We ran DFT-r2SCAN on interstitial S in IrZn15 (space group P-6m2) and found that its change in cell volume induced by one extra sulfur atom is 73.4 Å3 and its change in total cell magnetisation on addition of one sulfur atom is 0.00 μ_B.
When a neutral O vacancy in cubic Pd3SrO4 (space group Pm-3n, cubic) (O-rich regime) is calculated with DFT-r2SCAN, the formation energy E_f is 3.50 eV.
We ran the study of a defect (r2SCAN, along one configuration coordinate) on substitutional Cr on the Lu site in fergusonite NbLuO4 (space group C2/c, monoclinic) and found that its full width at half-maximum (FWHM) of the defect-related PL band at 300 K is 0.71 eV and its defect electron-phonon coupling strength (Huang-Rhys S) is 15.3.
We ran r2SCAN+rVV10 on the (11-20) surface of NiAs-type PtBi (space group P63/mmc) and found that its workfunction is 4.43 eV.
We ran r2SCAN+rVV10 on K2HgSnSe4 (space group I-42m) and found that its average volume per atom is 28.1 Å³ per atom. Experimentally, it has a volume of 28.27 Å³/atom (diffraction).
We ran DFT-r2SCAN on Zr10Sn7 (space group P-31m) and found that its net spin moment is 0.00 μB/atom.
When trigonal Ge2Sb2Se5 (space group P-3m1, trigonal) is calculated with derived from HSE06, and from the study of doping limits (r2SCAN+rVV10, against HSE06's band edges), the energy difference between the n-type and p-type doping limits is -0.11 eV.
We ran DFT-r2SCAN on NiRu5 (space group Amm2) and found that its average volume per atom is 13.1 Å³ per atom.
When the (101) surface of Zn2GeSe4 (space group I-42m) is calculated with band alignment in G0W0 (on r2SCAN's bands), the G0W0 ionization potential is 7.00 eV and the one-shot GW electron affinity at the most stable facet is 4.12 eV.
We ran DFT-r2SCAN on the monoclinic LaSr2SbO6(001) surface (space group P2_1/c, monoclinic) (remark: edges about 1.0 eV deeper on a face of like energy) and found that its electron affinity (semilocal DFT) is 0.35 eV and its IE (semilocal DFT) is 4.91 eV.
When monoclinic Zr6C3O2 (space group C2/m, monoclinic) is calculated with DFT-r2SCAN, the calculated band-gap energy is 0.00 eV.
When rhombohedral V2Sr3O8 (space group R-3, rhombohedral) is calculated with DFT-r2SCAN, the formation energy is -3.13 eV/atom.
We ran DFT-r2SCAN on orthorhombic Ga4PbO7 (space group Pmn2_1, orthorhombic) and found that its formation energy is -1.90 eV/atom.
We ran DFT-r2SCAN on hexagonal Be5Hf (space group P6/mmm, hexagonal) and found that its formation energy is -0.25 eV/atom.
We ran the study of adsorption in HSE06+D4 (starting from r2SCAN+rVV10's structures) on the chalcopyrite-type ZnSiP2(110) surface and found that its E_ads(O) from HSE06+D4 is 0.26 eV, its E_ads(S) from HSE06+D4 is -0.23 eV and its HSE06-D4 adsorption energy of O relative to that of S is 0.487 eV.
When tetragonal Mo3W2 (space group I4/mmm, tetragonal) is calculated with DFT-r2SCAN, the average volume per atom is 15.7 Å³ per atom.
We ran r2SCAN+D4 on rhombohedral Bi8Se3 (space group R-3m, rhombohedral) and found that its formation energy is -0.19 eV/atom.
When cubic BiAgPd2 (space group Fm-3m, cubic) is calculated with DFT-r2SCAN, the bulk modulus B is 120 GPa.
We ran DFT-r2SCAN on a neutral La vacancy in orthorhombic In2RhLa (space group Cmcm, orthorhombic) and found that its change in total supercell magnetisation on introducing a vacancy is 0.00 μ_B.
When monoclinic Ti5HfN4 (space group C2/m, monoclinic) is calculated with r2SCAN+rVV10, the bulk modulus B is 221 GPa.
We ran DFT-r2SCAN on the monoclinic Ni7Hf2(110) surface (space group C2/m, monoclinic) (spin-unpolarized) and found that its surface energy γ is 2.53 J m-2.
When the (210) surface of FeB-type YCu (space group Pnma) is calculated with DFT-r2SCAN, the surface energy γ is 1.19 J m-2.
We ran DD-r2SCANH with spin-orbit coupling on Mg2Cd2Te3Se (space group P-4m2) and found that its lowest direct band-to-band transition energy minus band gap in DD-r2SCANH is 0.00 eV.
When monoclinic MoZn35O36 (space group Cm, monoclinic) is calculated with DFT-r2SCAN, the average volume per atom is 11.9 Å³ per atom.
When orthorhombic AlSiCN (space group Pmn2_1, orthorhombic) is calculated with r2SCAN+rVV10, the modulus of rigidity (G) is 160 GPa and the elastic modulus (E) is 386 GPa.
When trigonal AlGa2Fe6 (space group P-3m1, trigonal) is calculated with DFT-r2SCAN, the crystal density is 7.49 g/cm³, the energy relative to the most stable decomposition products is 3 meV atom⁻¹, the crystal binding energy relative to isolated atoms is 4.30 eV/atom and the D(E_F) is 0.32 per eV per atom.
We ran DFT-r2SCAN on the rhombohedral Sc6TeO12(0001) surface (space group R-3, rhombohedral) and found that its electron affinity (semilocal DFT) is 2.94 eV and its IE (semilocal DFT) is 7.25 eV.
We ran DFT-r2SCAN on the wurtzite-stannite CdLi2GeS4(110) surface and found that its surface energy γ is 0.34 J m-2.
When wolframite-type MnMoO4 (space group P2/c) is calculated with r2SCAN+U, the energy to create one oxygen vacancy on a crystal facet is 3.75 eV.
We ran DFT-r2SCAN on the hexagonal Co3ThSi2(30-31) surface (space group P6/mmm, hexagonal) and found that its workfunction is 3.81 eV.
We ran G0W0 with spin-orbit coupling on osarsite (OsAsS) (space group P21/c) and found that its calculated band-gap energy is 1.47 eV. In the lab, it shows a band gap of 1.3 eV (powder, 300 K, optical).
We ran DFT-HSE06 on rhombohedral WLa15Ba8O32 (space group R-3m, rhombohedral) and found that its average volume per atom is 20.0 Å³ per atom.